Within r2SCAN, NaCdPO4 [I-4, no. 82] (+3% biaxial strain parallel to (100), zero out-of-plane strain) (remark: without LO-TO splitting) is found to have a highest phonon wavenumber at q = 0 (without LO–TO splitting) of 998 cm-1.

Within PBEsol, MgBi2HfO6 [R3, no. 146] (applied [11-20]–[0001] shear of +3%) (remark: without LO-TO splitting) is found to have a highest phonon wavenumber at q = 0 (without LO–TO splitting) of 677 cm-1.

Cs2RbInF6 [R-3, no. 148] was studied in SevenNet-0 (machine-learned potential) (remark: without LO-TO splitting), where its highest phonon wavenumber at q = 0 (without LO–TO splitting) equals 456 cm-1.

CsNO2 [Imm2] was studied in GAM (remark: without LO-TO splitting), where its highest phonon wavenumber at q = 0 (without LO–TO splitting) equals 1372 cm-1.

LiYI4 [C2/m] was studied in PET-MAD-S 1.6+D3(BJ) (machine-learned potential) (remark: without LO-TO splitting), where its highest phonon wavenumber at q = 0 (without LO–TO splitting) equals 246 cm-1.

Within r2SCAN, Ti2Ge5C7 [R3m, no. 160] (in the Ti2Si5C7 lattice) (remark: without LO-TO splitting) is found to have a highest phonon wavenumber at q = 0 (without LO–TO splitting) of 871 cm-1.

Within PET-OMAD-S (machine-learned potential), zinc-blende CoN (-1.5% strain applied along the [110] axis) (remark: without LO-TO splitting) is found to have a highest phonon wavenumber at q = 0 (without LO–TO splitting) of 627 cm-1.

Within MACE-MPA-0 (machine-learned potential), CuAgGaBO4 [I-4, no. 82] (remark: without LO-TO splitting) is found to have a highest phonon wavenumber at q = 0 (without LO–TO splitting) of 816 cm-1.

Within r2SCAN, Cu6SnWSe4S4 [Imm2, no. 44] (+2.4% (010) biaxial strain) (remark: without LO-TO splitting) is found to have a highest phonon wavenumber at q = 0 (without LO–TO splitting) of 427 cm-1.

Co2FeSi [Fm-3m, no. 225] (-1.2% strain applied along the [001] axis) was studied in HSE06 (remark: without LO-TO splitting), where its highest phonon wavenumber at q = 0 (without LO–TO splitting) equals 329 cm-1.

Within PET-MAD-S 1.6 (machine-learned potential), CdSn2Se2Te [P3m1, no. 156] (+1.5% (0001) biaxial strain) (remark: without LO-TO splitting) is found to have a highest phonon wavenumber at q = 0 (without LO–TO splitting) of 146 cm-1.

In4P2AsSb [P3m1] (-3% biaxial strain in the (0001) plane) was studied in GFN1-xTB (tight binding) (remark: without LO-TO splitting), where its highest phonon wavenumber at q = 0 (without LO–TO splitting) equals 349 cm-1.

Within PBEsol, Cu2HgSnSTe3 [Cm, no. 8] (pressure: 1.5 GPa) (remark: without LO-TO splitting) is found to have a highest phonon wavenumber at q = 0 (without LO–TO splitting) of 300 cm-1.

KN3 [R-3m, no. 166] was studied in PBEsol (remark: without LO-TO splitting), where its highest phonon wavenumber at q = 0 (without LO–TO splitting) equals 2171 cm-1. Experimentally, KN3 (I4/mcm) has a highest zone-centre phonon of 2030 cm⁻¹ (powder, IR spectroscopy).

Within PET-MAD-S 1.6 (machine-learned potential), In2BNP2 [Cm, no. 8] (remark: without LO-TO splitting) is found to have a highest phonon wavenumber at q = 0 (without LO–TO splitting) of 907 cm-1.

Within GFN1-xTB (tight binding), MgTi2O4 [Fd-3m] (+3% biaxial strain in the (110) plane, other dimensions held) (remark: without LO-TO splitting) is found to have a highest phonon wavenumber at q = 0 (without LO–TO splitting) of 502 cm-1.

LiTe2S [Cm, no. 8] was studied in PBEsol (remark: without LO-TO splitting), where its highest phonon wavenumber at q = 0 (without LO–TO splitting) equals 396 cm-1.

Within PBEsol, Al5As2P3 [R3m] (-1.5% biaxial strain in the (0001) plane) (remark: without LO-TO splitting) is found to have a highest phonon wavenumber at q = 0 (without LO–TO splitting) of 460 cm-1.

Sr2CuO3 [Immm, no. 71] (-1% (010) biaxial strain) was studied in PET-OMAD-S (machine-learned potential) (remark: without LO-TO splitting), where its highest phonon wavenumber at q = 0 (without LO–TO splitting) equals 503 cm-1.

CdZn3Se2Te2 [Cm] (+3.6% biaxial strain in the (001) plane) was studied in PBEsol (remark: without LO-TO splitting), where its highest phonon wavenumber at q = 0 (without LO–TO splitting) equals 197 cm-1.

Pb3S2Se [P-3m1, no. 164] was studied in LDA (remark: without LO-TO splitting), where its highest phonon wavenumber at q = 0 (without LO–TO splitting) equals 233 cm-1.

Ge5Si2C [P3m1] (+0.75% uniaxial strain along [11-20]) was studied in PBEsol (remark: without LO-TO splitting), where its highest phonon wavenumber at q = 0 (without LO–TO splitting) equals 729 cm-1.

InFeVBr6 [P312, no. 149] was studied in r2SCAN (remark: not the ground state; doubtful: the run may have ended in a false, metastable or unconverged electronic or spin state; without LO-TO splitting), where its highest phonon wavenumber at q = 0 (without LO–TO splitting) equals 243 cm-1.

W2Ti [Cmcm] was studied in PBEsol (remark: without LO-TO splitting), where its highest phonon wavenumber at q = 0 (without LO–TO splitting) equals 288 cm-1.

ε-TiO (+4.5% (0001) biaxial strain) was studied in GFN1-xTB (tight binding) (remark: without LO-TO splitting), where its highest phonon wavenumber at q = 0 (without LO–TO splitting) equals 402 cm-1.

Within PET-OMat-S (machine-learned potential), CoNi5 [Cmmm, no. 65] (remark: without LO-TO splitting) is found to have a highest phonon wavenumber at q = 0 (without LO–TO splitting) of 283 cm-1.

Within GFN1-xTB (tight binding), Al4P2AsSb [Pmm2, no. 25] (remark: without LO-TO splitting) is found to have a highest phonon wavenumber at q = 0 (without LO–TO splitting) of 409 cm-1.

Within PBEsol, Ta2ZrC2Si [I4mm] (remark: without LO-TO splitting) is found to have a highest phonon wavenumber at q = 0 (without LO–TO splitting) of 643 cm-1.

Within SevenNet-l3i5 (machine-learned potential), B6P2AsSb3 [P3m1] (remark: without LO-TO splitting) is found to have a highest phonon wavenumber at q = 0 (without LO–TO splitting) of 702 cm-1.

Al3P2As [P3m1, no. 156] was studied in LDA (remark: without LO-TO splitting), where its highest phonon wavenumber at q = 0 (without LO–TO splitting) equals 440 cm-1.

Au2MgSiO4 [C2/m, no. 12] was studied in PBEsol (remark: without LO-TO splitting), where its highest phonon wavenumber at q = 0 (without LO–TO splitting) equals 721 cm-1.

BaCo2F6 [P-31m, no. 162] (+0.8% strain applied along the [11-20] axis) was studied in HSE06 (remark: without LO-TO splitting), where its highest phonon wavenumber at q = 0 (without LO–TO splitting) equals 440 cm-1.